Within DFT-PBEsol, TaPtAl2 [Pmc21] is found to have an a-axis length of 4.526 angstrom, a length of lattice vector b of 5.672 angstrom, a c lattice constant of 4.861 angstrom, a crystallographic density Dx of 11.44 g/cm³, a mean nearest-neighbour distance of 2.710 angstrom and a shortest Ta–neighbor distance in the first coordination shell of 2.739 angstrom.
Na6SbBi [P-6m2] (+1% strain applied along the [1-100] axis) was studied in DFT-PBE, where its a-axis length equals 5.460 angstrom, its c lattice constant equals 9.647 angstrom, its crystallographic density Dx equals 3.147 g/cm³, its mean nearest-neighbour distance equals 3.159 angstrom, its shortest Na–neighbor distance in the first coordination shell equals 3.136 angstrom and its maximum distance from Na to its first-shell neighbors equals 3.579 angstrom.
Within DFT-PBEsol, CdSnPSb [R3m] is found to have an a-axis length of 4.359 angstrom, a c lattice constant of 21.47 angstrom, a crystallographic density Dx of 5.415 g/cm³ and a mean nearest-neighbour distance of 2.586 angstrom.
CoNi3GeSi3 [Pm] (biaxial ε∥ = +1%, (001) plane) was studied in DFT-PBEsol, where its a-axis length equals 5.249 angstrom, its length of lattice vector b equals 3.291 angstrom, its c lattice constant equals 5.632 angstrom, its crystallographic density Dx equals 6.688 g/cm³, its mean nearest-neighbour distance equals 2.280 angstrom and its shortest Ge–neighbor distance in the first coordination shell equals 2.321 angstrom.
ordered Mg0.25Cd0.25Zn0.5O [P3m1] (biaxial ε∥ = -1.5%, (0001) plane) was studied in DFT-PBEsol, where its a-axis length equals 3.266 angstrom, its c lattice constant equals 10.98 angstrom, its crystallographic density Dx equals 5.427 g/cm³, its mean nearest-neighbour distance equals 1.984 angstrom, its shortest Mg–neighbor distance in the first coordination shell equals 1.967 angstrom and its maximum distance from Mg to its first-shell neighbors equals 1.978 angstrom.
BiSbSe3 [Cm] (under 4.5 GPa) was studied in PBE+D3(BJ), where its a-axis length equals 14.22 angstrom, its length of lattice vector b equals 3.919 angstrom, its c lattice constant equals 8.681 angstrom, its crystallographic density Dx equals 7.804 g/cm³, its mean nearest-neighbour distance equals 2.719 angstrom and its shortest Se–neighbor distance in the first coordination shell equals 2.646 angstrom.
Within rev-vdW-DF2, WMoTe4 [P-6m2] (+3% biaxial strain in the (0001) plane) is found to have an a-axis length of 3.641 angstrom, a c lattice constant of 13.88 angstrom, a crystallographic density Dx of 8.233 g/cm³, a mean nearest-neighbour distance of 2.755 angstrom, a shortest W–neighbor distance in the first coordination shell of 2.756 angstrom and a maximum distance from W to its first-shell neighbors of 2.756 angstrom.
Experiment gives Ba3BAsO3 (P63/mmc) a = 5.528, c = 13.606 Å (diffraction). Within DFT-PBE, Ba3BAsO3 [P6_3/mmc] is found to have an a-axis length of 5.564 angstrom, a c lattice constant of 13.97 angstrom, a crystallographic density Dx of 4.840 g/cm³ and a mean nearest-neighbour distance of 2.172 angstrom.
Within DFT-PBEsol, NiPd [P4/mmm] (P4/mmm configuration, 22% heteroatomic pairs) is found to have an a-axis length of 2.654 angstrom, a c lattice constant of 10.69 angstrom, a crystallographic density Dx of 10.93 g/cm³ and a mean nearest-neighbour distance of 2.513 angstrom.
Na4AgF3Br2 [Immm] (+2% strain applied along the [010] axis) was studied in DFT-PBEsol, where its a-axis length equals 3.582 angstrom, its length of lattice vector b equals 5.578 angstrom, its c lattice constant equals 18.48 angstrom, its crystallographic density Dx equals 3.746 g/cm³, its mean nearest-neighbour distance equals 2.456 angstrom and its shortest Br–neighbor distance in the first coordination shell equals 2.806 angstrom.
Ti2NbN3 [C2/m] was studied in DFT-PBEsol, where its a-axis length equals 15.65 angstrom, its length of lattice vector b equals 3.010 angstrom, its c lattice constant equals 5.244 angstrom, its crystallographic density Dx equals 6.572 g/cm³, its mean nearest-neighbour distance equals 2.113 angstrom and its conventional unit-cell parameter β equals 109.4 °.
CoZn5O6 [Cm] was studied in DFT-PBE (remark: not the ground state), where its a-axis length equals 12.01 angstrom, its length of lattice vector b equals 3.272 angstrom, its c lattice constant equals 7.762 angstrom, its crystallographic density Dx equals 5.428 g/cm³, its mean nearest-neighbour distance equals 1.993 angstrom and its conventional unit-cell parameter β equals 104.9 °.
Experiment gives CdTe (F-43m) a = 6.481 Å (zincblende, 298 K) and a density of 5.85 g/cm³ (polycrystal, hot-pressed). zinc-blende CdTe [F-43m] was studied in DFT-PBE, where its a-axis length equals 6.629 angstrom, its crystallographic density Dx equals 5.474 g/cm³ and its mean nearest-neighbour distance equals 2.870 angstrom.
Within DFT-PBEsol, ordered NiGe0.5Si0.5 [Pmc2_1] is found to have an a-axis length of 3.420 angstrom, a length of lattice vector b of 5.631 angstrom, a c lattice constant of 5.180 angstrom, a crystallographic density Dx of 7.260 g/cm³, a mean nearest-neighbour distance of 2.292 angstrom and a shortest Ge–neighbor distance in the first coordination shell of 2.316 angstrom.
Within DFT-PBEsol, Ca2TiVO6 [P4/mmm] (under 3 GPa) is found to have an a-axis length of 3.778 angstrom, a c lattice constant of 7.574 angstrom, a crystallographic density Dx of 4.224 g/cm³, a mean nearest-neighbour distance of 2.038 angstrom, a shortest Ti–neighbor distance in the first coordination shell of 1.889 angstrom and a maximum distance from Ti to its first-shell neighbors of 1.921 angstrom.
Pb3SeTe2 [C2/m] (Immm order) was studied in DFT-PBEsol, where its a-axis length equals 7.762 angstrom, its length of lattice vector b equals 13.43 angstrom, its c lattice constant equals 4.471 angstrom, its crystallographic density Dx equals 8.328 g/cm³ and its mean nearest-neighbour distance equals 3.120 angstrom.
Within PBE+D3(BJ), ordered PtS0.2SeTe0.8 [P3m1] (biaxial ε∥ = -2%, (0001) plane) is found to have an a-axis length of 3.799 angstrom, a c lattice constant of 25.09 angstrom, a crystallographic density Dx of 10.13 g/cm³, a mean nearest-neighbour distance of 2.562 angstrom, a shortest Pt–neighbor distance in the first coordination shell of 2.488 angstrom and a maximum distance from Pt to its first-shell neighbors of 2.634 angstrom.
Within PBE+U, BaNiV2O7 [Pmmn] is found to have an a-axis length of 5.189 angstrom, a length of lattice vector b of 11.12 angstrom and a c lattice constant of 5.786 angstrom.
CaGa2 [Fd-3m] was studied in DFT-r2SCAN, where its a-axis length equals 7.878 angstrom, its crystallographic density Dx equals 4.877 g/cm³ and its mean nearest-neighbour distance equals 2.946 angstrom.
Within DFT-PBEsol, PbTiTa2Se8 [Cm] (biaxial ε∥ = +2.4%, (001) plane) is found to have an a-axis length of 19.07 angstrom, a length of lattice vector b of 5.112 angstrom, a c lattice constant of 6.773 angstrom, a crystallographic density Dx of 6.331 g/cm³, a mean nearest-neighbour distance of 2.475 angstrom and a shortest Se–neighbor distance in the first coordination shell of 2.367 angstrom.
Pb4GeSeTe4 [R3m] was studied in DFT-PBEsol, where its a-axis length equals 4.419 angstrom, its c lattice constant equals 54.69 angstrom, its crystallographic density Dx equals 8.030 g/cm³ and its mean nearest-neighbour distance equals 3.076 angstrom.
Ti3HfCN3 [R3m] was studied in DFT-PBE, where its a-axis length equals 3.086 angstrom, its c lattice constant equals 30.04 angstrom, its crystallographic density Dx equals 7.562 g/cm³, its mean nearest-neighbour distance equals 2.161 angstrom, its shortest C–neighbor distance in the first coordination shell equals 2.155 angstrom and its maximum distance from C to its first-shell neighbors equals 2.237 angstrom.
Ir7Pt [Cmmm] (biaxial ε∥ = -2.4%, (010) plane) was studied in DFT-r2SCAN, where its a-axis length equals 5.330 angstrom, its length of lattice vector b equals 7.891 angstrom, its c lattice constant equals 5.333 angstrom, its crystallographic density Dx equals 22.81 g/cm³, its mean nearest-neighbour distance equals 2.655 angstrom and its shortest Pt–neighbor distance in the first coordination shell equals 2.665 angstrom.
In the lab, Nb2O5 (phase not stated) shows a density of 4.47 g/cm³ (theoretical (fully dense)). Nb2O5 [I4/mmm] was studied in DFT-r2SCAN, where its a-axis length equals 5.240 angstrom, its c lattice constant equals 9.604 angstrom, its crystallographic density Dx equals 3.348 g/cm³, its mean nearest-neighbour distance equals 1.908 angstrom and its smallest separation between any niobium atom and another atom equals 1.888 angstrom.